Calculated properties

B2 CoFe in Pm-3m by WC => volume per atom 11.1 A^3/atom [lab value: volume 11.66 Å³/atom (diffraction)]
TiNiCoAl in F-43m by r2SCAN (remark: doubtful: a missing or small moment may come from starting with too little spin, or none) => heat of formation -0.56 eV per atom
AgTl4AlSe8 in P-42m, on the lattice of AgIn4AlSe8 by PBEsol (remark: without LO-TO splitting) => highest phonon wavenumber at q = 0 (without LO–TO splitting) 354 1/cm
Pd3PtPb4 in Pm, on the lattice of Pd3PtSn4 by r2SCAN+SOC => D(E) averaged from about 0.2 eV below to about 0.2 eV above E_F 0.295 states/eV per atom
SrTi2C2 in I4/mmm, on the lattice of SrMn2C2 by HISS (remark: without LO-TO splitting) => highest phonon wavenumber at q = 0 (without LO–TO splitting) 704 1/cm
In5GaS8 in I-4, at 4 GPa by LDA => volume per atom 19.5 A^3/atom
CaSnN2 in I-42d by r2SCAN => volume per atom 15.8 A^3/atom
Ca6Se3TeS2 in C2/m by MACE-MPA-0 (machine-learned potential) => volume per atom 26.5 A^3/atom
HfPt2S5Se in P3m1 by r2SCAN+D3(BJ) (remark: without LO-TO splitting) => highest phonon wavenumber at q = 0 (without LO–TO splitting) 342 1/cm
LiAgGa2Se3Te in P1, on the lattice of LiAgAl2Se3Te by HSE06 => computed bandgap energy 2.20 eV
MgIn3 in Pm-3m by mBEEF (remark: doubtful) => ⟨v_F⟩ 13.12 10⁵ m/s
CsKRb2Br4F4 in Amm2 by PBEsol => orientationally averaged effective hole mass (harmonic average) 2.280 m₀, Hill-averaged shear modulus G_H 7.06 GPa, Young's modulus (Voigt–Reuss–Hill average) 19.04 GPa, Γ-point frequency of the computational cell's topmost phonon branch 295.1 1/cm, enthalpy of mixing ΔH_mix from the I4mm end members CsRbBr2F2 and KRbBr2F2 6.107 meV per atom, ν_H 0.349
ω-niobium metal in P6/mmm, +3% uniaxial strain along [1-100] by GFN1-xTB (tight binding) => lowest zone-center optical phonon frequency (negative if imaginary) -117.2 1/cm
Mg2PbZnSe4 in I-42m by PET-MAD-S 1.6+D3(BJ) (machine-learned potential) => lowest zone-center optical phonon frequency (negative if imaginary) 52.95 1/cm
In4Al2NSbAs4 in Pm, +1.5% uniaxial strain along [100], other dimensions held by r2SCAN => lowest zone-center optical phonon frequency (negative if imaginary) 37.76 1/cm
Pb2Zn2S3Te in R3m by SevenNet-l3i5 (machine-learned potential) => volume per atom 28.5 A^3/atom
WTaSi2C4 in P3m1 by PBEsol => B_0 229 GPa
L12 NbRu3, -0.8% biaxial strain in the (111) plane by PBEsol => D(E) averaged from about 0.2 eV below to about 0.2 eV above E_F 1.050 states/eV per atom, ⟨v_F⟩ 5.042 10⁵ m/s, total energy per atom referenced to zero strain 3.598 meV per atom, average in-plane stress (σ_xx + σ_yy)/2 (tensile > 0) -5.167 GPa
Cs2AuCl in R-3m by HSE06 => volume per atom 47.4 A^3/atom
CdHg3SeS2Te in Cm by PBEsol => heat of formation -0.26 eV per atom
RbLiSnCl6 in P312, -1.6% biaxial strain in the (0001) plane by PBEsol (remark: without LO-TO splitting) => highest phonon wavenumber at q = 0 (without LO–TO splitting) 324 1/cm
Ta2GaGe in R3m by PBEsol => volume per atom 16.5 A^3/atom
LuSc3O6 in R3 by r2SCAN => volume per atom 12.1 A^3/atom
SnZn3SSe3 in P3m1 by vdW-DF2 => orientationally averaged effective hole mass (harmonic average) 0.427 m₀
Cs2SeI4 in I4/mmm, -2.4% biaxial strain in the (001) plane by DD-RSH-CAM => computed bandgap energy 3.42 eV
CsScS2 in R-3m by r2SCAN => computed minimum direct energy gap 2.747 eV
M-type lutetium orthotantalate in C2/c, -0.5% uniaxial strain along [001] by optPBE-vdW => volume per atom 12.2 A^3/atom [lab value: unstrained LuTaO4 (P2/c): volume 11.92 Å³/atom (diffraction)]
AgZn2GaSe4 in I-42m, -1.2% uniaxial strain along [110] by PBEsol => total energy per atom referenced to zero strain 0.715 meV per atom, σ (uniaxial, tension positive) -0.819 GPa
IrPdGeSi in Pmn21 by PET-OMat-S (machine-learned potential) => heat of formation -0.52 eV per atom
RbMgAgTe2 in I-4m2, -0.5% uniaxial strain along [001] by GW (G0W0 from HSE06) => computed bandgap energy 2.84 eV
Rh3Al in P4/mbm, on the lattice of Pd3Al by WC => D(E) averaged from about 0.4 eV below to about 0.4 eV above E_F 0.982 states/eV per atom
scheelite-type ScVO4 in I41/a, +1% biaxial strain in the (110) plane by r2SCAN => lowest zone-center optical phonon frequency (negative if imaginary) 179.6 1/cm, ⟨ε_∞⟩ 5.511, zero-frequency electronic refractive index (directional average) 2.348